1. ZrSe3 (P21/m): r2SCAN+D4 volume 24 Å³/atom [lab value: volume 23.74 Å³/atom (diffraction)]
2. L21 InHfPd$_{2}$: PBE+D3 volume 17 Å³/atom